SevenNet-l3i5 (machine-learned potential) run on rock-salt NaCl (Fm-3m) finished: heat of formation = -1.85 eV per atom; vs experiment: formation enthalpy -411.2 kJ/mol (298 K, Kubaschewski thermochemical tables)